Computed values

| Formula | Symmetry | Theory | Volume [Å³ per atom] | experiment |
|---|---|---|---|---|
| ZrTiO4 | No. 12 | HSE06 | 13.2 | - |
| Li13Al2Si3 | No. 164 | GGA-PBE | 15.2 | - |
| BaRhN | No. 194 | r²SCAN+rVV10 | 25.5 | - |
| CaLa2P2 | No. 139 | r²SCAN | 31.5 | - |
| MgS | F-43m | HSE06 | 22.7 | MgS (Fm-3m): volume 17.61 Å³/atom (diffraction) |
| TlBaLaCuO5 | No. 129 | r²SCAN | 14.7 | - |
| PbHgF6 | No. 148 | GGA-PBEsol | 16.7 | - |
| CsMnVO4 | No. 82 | r²SCAN+U | 21.4 | - |
| NiVOF5 | No. 1 | r²SCAN+U+rVV10 | 11.4 | - |
| EuCu5 | P6/mmm | r²SCAN | 15.2 | - |
| DyI3 | P63/mcm | rev-vdW-DF2 | 43.1 | - |
| Na3BaNbO5 | C2/m | r²SCAN+rVV10 | 14.8 | - |
| orthorhombic Ni2Ge | - | r²SCAN | 11.6 | - |
| GeAs2Te4 | No. 160 | vdW-DF3-opt2 | 27.9 | - |
| Nb2RuB2 | No. 127 | r²SCAN | 11.9 | - |
| CeTlPb | P63/mmc | GGA-PBE | 30.2 | - |
| UZr2 | No. 187 | r²SCAN | 23.1 | - |
| KNaMn2O4 | P21/m | r²SCAN+U+rVV10 | 12.0 | - |
| Co2VAl | Fm-3m | r²SCAN+rVV10 | 11.6 | - |
| NaLi2Pt2Zn3 | R3m | r²SCAN | 14.6 | - |
| YZrFe4 | F-43m | r²SCAN | 15.8 | - |
| Be5(SO4)3Cl4 | No. 81 | HSE06 | 13.9 | - |
| Cs5Mn6Sb4As2 | I4/mmm | GGA-PBE | 37.3 | - |
| KVMoO6 | No. 8 | r²SCAN+rVV10 | 14.2 | - |